First-principles data

[HSE06 hybrid DFT] Na2MnCl4 in Pbam, No. 55, neutral Cl-site vacancy (V_Cl) (5-fold site), supercell of 28 atoms (remark: doubtful: the moment doesn't fit the electron count, so bands are partly filled on this k-mesh): calculated largest E_g near the Fermi energy = 4.329 eV, calculated HOMO-LUMO energy gap ΔE_HL = 0.000 eV, total magnetization of the cell = 19.5 μ_B, largest local magnetic moment (spin contribution) = 4.496 μ_B
[DFT (PBEsol)] Ba2LaSbO6 in R-3, No. 148, La-site Mg (Mg_La), sublattice concentration 1/4: calculated largest E_g near the Fermi energy = 3.601 eV, calculated HOMO-LUMO energy gap ΔE_HL = 0.000 eV
[DFT (PBEsol)] Sr3Mg5AlSb6 in P31m, No. 157, intermediate defect pair: calculated largest E_g near the Fermi energy = 0.406 eV, calculated HOMO-LUMO energy gap ΔE_HL = 0.000 eV
[DFT (PBEsol)] AlIn3N4 in P-43m: calculated largest E_g near the Fermi energy = 0.489 eV, calculated HOMO-LUMO energy gap ΔE_HL = 0.489 eV
[DFT (PBEsol)] zinc-blende Si0.5Ge0.5, neutral native Ge interstitial (Ge_i), supercell of 32 atoms: calculated largest E_g near the Fermi energy = 0.209 eV, calculated HOMO-LUMO energy gap ΔE_HL = 0.209 eV; vs lab value: Si0.5Ge0.5 (alloy, amorphous): optical gap 1.45 eV (film, hydrogenated a-Si,Ge:H, about 50 at.% Ge, glow discharge, Tauc plot)
[HSE06@PBE] MgCd5S3Se3 in Pm, No. 6, neutral Se-site vacancy (V_Se) (next to 4 Cd), supercell of 24 atoms: calculated largest E_g near the Fermi energy = 2.137 eV, calculated HOMO-LUMO energy gap ΔE_HL = 2.137 eV
[DFT-LDA] tin monocarbide in P63mc, No. 186: calculated largest E_g near the Fermi energy = 1.666 eV, calculated HOMO-LUMO energy gap ΔE_HL = 1.666 eV
[optB88-vdW] thallous iodide in Cmcm, No. 63, I-site Br (Br_I), sublattice concentration 1/12: calculated largest E_g near the Fermi energy = 2.126 eV, calculated HOMO-LUMO energy gap ΔE_HL = 2.126 eV; vs lab value: undoped TlI (Cmcm): band gap 2.8 eV
[DFT (PBE)] MgF2 in Imma, Zn substituting for Mg, 1 in 8: calculated largest E_g near the Fermi energy = 5.808 eV, calculated HOMO-LUMO energy gap ΔE_HL = 5.808 eV; vs lab value: undoped MgF2 (P42/mnm): optical gap 11.8 eV (single crystal)
[DFT (PBEsol)] C5Si in P3m1, No. 156, neutral C-site vacancy (V_C) (site 2 of 5), biaxially strained by +0.75% in the (0001) plane ({111} in cubic notation), cell of 54 atoms: calculated largest E_g near the Fermi energy = 0.331 eV, calculated HOMO-LUMO energy gap ΔE_HL = 0.331 eV
[HSE06 hybrid DFT] ordered PbHf0.5Ti0.5O3 in Pmm2, No. 25, neutral Hf-on-Ti antisite defect (Hf_Ti), supercell of 40 atoms: calculated largest E_g near the Fermi energy = 3.402 eV, calculated HOMO-LUMO energy gap ΔE_HL = 3.402 eV
[LAK] ordered In0.25Ga0.25Al0.5N in P-42m, No. 111: calculated largest E_g near the Fermi energy = 2.756 eV, calculated HOMO-LUMO energy gap ΔE_HL = 2.756 eV
[HSE06@PBE] MgCd3S4 in Amm2: calculated largest E_g near the Fermi energy = 2.367 eV, calculated HOMO-LUMO energy gap ΔE_HL = 2.367 eV
[DFT (PBEsol)] In2GaAl3N6 in Cm, neutral N vacancy (next to 3 Al and 1 Ga), 36-atom cell: calculated largest E_g near the Fermi energy = 1.856 eV, calculated HOMO-LUMO energy gap ΔE_HL = 0.000 eV
[SCAN] ordered Sc0.75In0.25N in Pmmm, No. 47: calculated largest E_g near the Fermi energy = 0.948 eV, calculated HOMO-LUMO energy gap ΔE_HL = 0.948 eV
[HSE06@PBE] Cs2LiInCl6 in Fm-3m, No. 225, Cl-site O (O_Cl), 8.33% O-doped (remark: doubtful): calculated largest E_g near the Fermi energy = 2.614 eV
[HSE06 hybrid DFT] ordered Cd0.25Zn0.75O in Pm, No. 6, Zn-site Ag (Ag_Zn) (site 2 of 3), biaxially strained by -1.5% in the ordered crystal's own (001) plane, 1 out of 12: calculated largest E_g near the Fermi energy = 1.135 eV, calculated HOMO-LUMO energy gap ΔE_HL = 1.135 eV, total magnetization of the cell = 1 μ_B, largest local magnetic moment (spin contribution) = 0.364 μ_B; vs lab value: Cd0.25Zn0.75O (alloy, P63mc): band gap 2.46 eV (film, near-band-edge luminescence)
[r2SCAN+D3(BJ)] Cd2HgSe3 in P3m1, No. 156: calculated largest E_g near the Fermi energy = 0.318 eV, calculated HOMO-LUMO energy gap ΔE_HL = 0.318 eV
[DFT (PBEsol)] ordered Ge0.75Si0.25O2 in C2/m, No. 12, neutral O-site vacancy (V_O) (site 3 of 3), supercell of 36 atoms: calculated largest E_g near the Fermi energy = 2.329 eV, calculated HOMO-LUMO energy gap ΔE_HL = 2.329 eV
[BLYP] sodium bismuth tetrafluoride in R-3m, No. 166, Bi-site Zn (Zn_Bi), sublattice concentration 1/4: calculated largest E_g near the Fermi energy = 4.911 eV, calculated HOMO-LUMO energy gap ΔE_HL = 0.000 eV
[HSE06 hybrid DFT] ordered Mg0.5Zn0.5S0.25Se0.75 in P3m1, No. 156, Zn-site Al (Al_Zn) (next to 4 Se), 12.5% Al-doped: calculated largest E_g near the Fermi energy = 2.647 eV, calculated HOMO-LUMO energy gap ΔE_HL = 0.000 eV
[DFT (PBEsol)] Sc3InGa2N6 in Cm, neutral N vacancy (site 2 of 6), 24-atom cell: calculated largest E_g near the Fermi energy = 0.485 eV, calculated HOMO-LUMO energy gap ΔE_HL = 0.000 eV
[AM05] ordered Ge1.5Si1.5N4 in Pm, No. 6, Ge-site Al (Al_Ge) (site 3 of 3), 16.7% Al-doped (remark: doubtful: the moment doesn't fit the electron count, so bands are partly filled on this k-mesh): calculated largest E_g near the Fermi energy = 3.143 eV, calculated HOMO-LUMO energy gap ΔE_HL = 0.000 eV
[HSE03] 2H-MoS2 in P63/mmc, In substituting for Mo, under +1% of biaxial strain in the (0001) plane, 1 in 8 (remark: doubtful: the moment doesn't fit the electron count, so bands are partly filled on this k-mesh): calculated largest E_g near the Fermi energy = 0.303 eV, calculated HOMO-LUMO energy gap ΔE_HL = 0.000 eV, total magnetization of the cell = 1.5 μ_B, largest local magnetic moment (spin contribution) = 0.214 μ_B